Calculated properties

As measured, GaN (F-43m) has a highest zone-centre phonon of 552 cm⁻¹.
Task: estimate the DFT (r2SCAN) result for gallium nitride (R3m, no. 160) (remark: without LO-TO splitting).
Answer: highest Γ-point phonon frequency 724 1/cm

Task: estimate the DFT (r2SCAN) result for intermetallic Ti₄WRu₃ (P4/mmm, no. 123) (on the lattice of Ti4WCo3) (remark: doubtful).
Answer: near-Fermi-level density of states (DOS, window half-width ≈ 0.2 eV) 0.501 states/eV per atom

Task: estimate the mBJ result for LiCdPSe4 (I-4).
Answer: electron effective mass m* 1.33 m_0

Q: What does DFT-PBEsol give for MgZn5O6 (P31m) (remark: doubtful)?
A: The average high-frequency dielectric constant is 4.581, the Tr(κ_L)/3 at room temperature is 27.18 W/m-K, the in-plane (⊥ c) lattice thermal conductivity at room temperature is 26.10 W/m-K, the c-axis component of the lattice thermal conductivity tensor at room temperature is 29.35 W/m-K, the κ_l,avg (300 K, no isotope scattering) is 29.34 W/m-K and the static refractive index n(0) averaged over directions is 2.140.

Task: estimate the SevenNet-0+D3(BJ) (machine-learned potential) result for BaRhAsO₆ (P312, no. 149) (on the lattice of BaRhSbO6) (remark: without LO-TO splitting).
Answer: highest Γ-point phonon frequency 606 1/cm

Task: estimate the hybrid DFT (HSE06) result for ordered InP₀.₂₅As₀.₅Sb₀.₂₅ (P4̄2m, no. 111).
Answer: calculated band gap 0.29 eV

Q: What does DFT (r2SCAN) give for intermetallic Ca₄Ir₃RhAg₂ (Cm, no. 8)?
A: The ρ is 8.232 g/cm³, the mean nearest-neighbour distance is 2.714 Å, the unit-cell parameter a is 6.957 Å, the lattice parameter b is 8.828 Å, the unit-cell edge length c is 6.955 Å and the interaxial angle β in the conventional cell is 94.35 °.

Q: What does DFT (r2SCAN) give for Sc6Al2CN (Fm-3m) (-2.4% uniaxial strain along [111])?
A: The phonon-induced electrical resistivity parallel to the basal plane at room temperature is 21.33 uOhm cm, the phonon-limited resistivity along the c axis at room temperature is 21.56 uOhm cm, the electron-phonon coupling constant λ is 0.105 and the electronic mean free path at room temperature is 14.68 nm.

Q: What does GLLB-SC give for the magnesium cadmium oxide Mg₂CdO₃ (P3̄m1, no. 164) (+1.6% biaxial strain in the (10-10) plane, other dimensions held)?
A: The calculated smallest valence-to-conduction band gap at the same k-point is 3.979 eV.

Task: estimate the PET-OMat-S (machine-learned potential) result for the lutetium titanium niobium germanide Lu₂TiNbGe₂ (P4̄m2, no. 115).
Answer: G_H 49.03 GPa, E_Hill 125.4 GPa, elastic modulus C11 133.6 GPa, elastic modulus C12 91.59 GPa, elastic modulus C13 55.81 GPa and elastic modulus C33 178.7 GPa

Q: What does MACE-MPA-0 (machine-learned potential) give for Bi₂SO₆ (Ccce, no. 68) (remark: without LO-TO splitting)?
A: The highest Γ-point phonon frequency is 1048 1/cm.

Task: estimate the TM result for LaNi2Si2 (I4/mmm).
Answer: V/N 15.9 Å³ per atom

Task: estimate the DFT (r2SCAN) result for TiFeCoIn (F-43m).
Answer: near-Fermi-level density of states (DOS, window half-width ≈ 0.2 eV) 0.252 states/eV per atom, Fermi velocity averaged over the Fermi surface 1.825 10⁵ m/s, G_H 105.1 GPa, E_Hill 265.4 GPa, elastic modulus C11 317.1 GPa and elastic modulus C12 121.6 GPa

Q: What does PET-OMat-S (machine-learned potential) give for intermetallic Ta₂FeCoCu₄ (Cmmm, no. 65)?
A: The G_H is 46.42 GPa, the E_Hill is 128.7 GPa, the ν (Hill average) is 0.386, the longitudinal acoustic velocity (polycrystalline average) is 4.609 km s⁻¹, the isotropic aggregate V_S is 1.985 km s⁻¹ and the Debye temperature from elastic constants is 284.9 K.

Q: What does DFT-PBEsol give for MgZrRuRh (F-43m)?
A: The wavenumber of the lowest-lying optical phonon at the Brillouin zone centre (negative if imaginary) is 167.7 1/cm, the electron-phonon coupling constant λ is 0.254 and the electronic mean free path at room temperature is 10.10 nm.

Task: estimate the DFT (r2SCAN) result for the rubidium platinum selenide Rb₂PtSe₂ (Immm, no. 71) (+3.6% biaxial strain in the (100) plane, other dimensions held).
Answer: E(ε) − E(0) 13.85 meV/atom and mean biaxial stress (tension positive) 1.906 GPa

Q: What does hybrid DFT (HSE06) give for BaGa₂Se₂Te₂ (Cccm, no. 66)?
A: The calculated band gap is 1.92 eV.

Task: estimate the hybrid DFT (HSE06) result for Mg2HgZn5Se8 (P3m1) (+3% uniaxial strain along [11-20]).
Answer: V/N 25.0 Å³ per atom

Task: estimate the DFT (r2SCAN) result for intermetallic Y₅Mg (P6̄m2, no. 187).
Answer: near-Fermi-level density of states (DOS, window half-width ≈ 0.2 eV) 1.743 states/eV per atom, polarization-averaged intraband plasma energy 2.446 eV, unscreened plasma energy in the basal plane 2.557 eV, Drude plasma energy ħω_p along the c axis 2.208 eV, orientationally averaged ρλ figure of merit 17.71 10⁻¹⁶ Ω m² and ab-plane ρ × λ 16.30 10⁻¹⁶ Ω m²

Task: estimate the hybrid DFT (HSE06) result for Sr₂AsCl (R3̄m, no. 166) (+2% biaxial strain in the (0001) plane).
Answer: calculated band gap 2.07 eV

Task: estimate the hybrid DFT (HSE06) result for GePb₂Te₃ (P3̄m1, no. 164) (at 6 GPa).
Answer: wavenumber of the lowest-lying optical phonon at the Brillouin zone centre (negative if imaginary) 51.33 1/cm

Q: What does DFT (r2SCAN) give for intermetallic Mg₂Zr₃Cu (P4/mmm, no. 123)?
A: The V/N is 20.5 Å³ per atom.

Task: estimate the SOGGA11 result for Ta2RhCo (P4/mmm).
Answer: E_f -0.33 eV per atom

Q: What does HISS give for ordered HgS₀.₆Te₀.₄ (I4̄m2, no. 119)?
A: The calculated smallest valence-to-conduction band gap at the same k-point is 0.169 eV.